First-principles data

[DFT-r2SCAN] magnesium cadmium mercury sulfide MgCdHg₄S₆ in Cm, -1.6% [100] uniaxial strain: harmonic average of the effective mass of holes over crystal directions = 0.283 mₑ, energy difference ΔE with respect to the unstrained lattice = 0.958 meV/atom, stress along the uniaxial loading direction (positive for tension) = -0.704 GPa
[WC] calcium zinc sulfide Ca₂ZnS₃ in P-3m1: calculated min. direct gap = 2.854 eV
[DFT-HSE06] intermetallic Sc₃Co₂Ag₃ in P-62m: compression modulus = 98 GPa
[DFT-PBEsol] LuTaO4 in Cmc21: atomic volume = 13.0 Å³/atom [observed: LuTaO4 (P2/c): volume 11.92 Å³/atom (diffraction)]
[DFT-r2SCAN] tetragonal AgGaS₂, +2.4% equibiaxial strain in (100): harmonic average of the effective mass of holes over crystal directions = 0.522 mₑ, median photon energy hν for optical transitions = 6.005 eV, energy difference ΔE with respect to the unstrained lattice = 4.751 meV/atom, mean in-plane stress σ_∥ (positive = tensile) = 1.512 GPa
[vdW-DF2] alpha′-Ag₃In, -1.2% [110] uniaxial strain: atomic volume = 21.7 Å³/atom [observed: unstrained Ag3In (Pm-3m): volume 17.79 Å³/atom (diffraction)]
[vdW-DF-C09] niobium cadmium iodide NbCdI₄ in C2/m (remark: doubtful: the cells may be in different spin or electronic states, so their differences needn't come from the stated change): atomic volume = 32.8 Å³/atom
[SevenNet-0 (machine-learned potential)] Sc₂Ta₂BC₂ in P1: ΔE_f = -0.54 eV atom⁻¹